{"compound": "InGaAl2Sb3As", "space_group": "Cm", "method": "optB88-vdW", "density of states within about 0.4 eV of the Fermi level [states/eV per atom]": 0.467}
{"compound": "Cu2Se (cuprous selenide)", "space_group": "P4_32_12", "method": "r2SCAN", "volume [Å³/atom]": 16.3, "experimental value": "Cu2Se (F-43m): volume = 16.60 Å³/atom (diffraction)"}
{"compound": "Zn2Cd2SSe2Te", "space_group": "Cm", "method": "PBEsol", "volume [Å³/atom]": 25.4}
{"compound": "LiAuSb2", "space_group": "C2/m", "method": "r2SCAN", "formation energy [eV/atom]": -0.25}